Calculated properties

With r²SCAN+D4, we obtain for SbTe2 (R-3m) a volume of 32.5 Å³/atom.

Calculations on Sn2GeO6 (P4_2/mnm, #136) with r2SCAN yield a volume of 11.1 Å³/atom.

With r2SCAN, we obtain for Ta35WN18 (P1, #1) a volume of 13.2 Å³/atom.

With r2SCAN, we obtain for CdNiHf2O7 (Cmcm, #63) a volume of 10.9 Å³/atom.

Calculations on Mn8Sb15O29(AsO4) (Pm, #6) with r²SCAN+U yield a volume of 16.2 Å³/atom.

Calculations on Mg4NiRh6As6 (I-4m2) with r2SCAN yield a volume of 15.3 Å³/atom.

With r²SCAN+rVV10, we obtain for K2Ba5Mg4Mn8As12 (P-3m1) a volume of 25.7 Å³/atom.

With r²SCAN+rVV10, we obtain for Zr5Bi3S (P63/mcm) a volume of 21.9 Å³/atom.

With r²SCAN+rVV10, we obtain for Tl13Sb5O2 (P-1, #2) a volume of 28.9 Å³/atom.

Calculations on SrBeF4 (P21/c) with r2SCAN yield a volume of 12.7 Å³/atom.

With r²SCAN+rVV10, we obtain for Sc5Te4Se4 (C2/m, #12) a volume of 26.8 Å³/atom.

With r2SCAN, we obtain for RhIn3 (P4_2/mnm, #136) a volume of 22.2 Å³/atom.

With r²SCAN+U, we obtain for NiAl4GeO9 (P-1) a volume of 8.9 Å³/atom.

With r2SCAN, we obtain for Hf5Sn3 (P6_3/mcm, #193) a volume of 21.8 Å³/atom. Measurements on it find a volume of 21.79 Å³/atom (diffraction).

With PBE0, we obtain for Zr7Sn16TcO47F (Cm, #8) a volume of 12.2 Å³/atom.

Calculations on BaLa3Ga4 (Pmm2, #25) with r²SCAN+rVV10 yield a volume of 29.3 Å³/atom.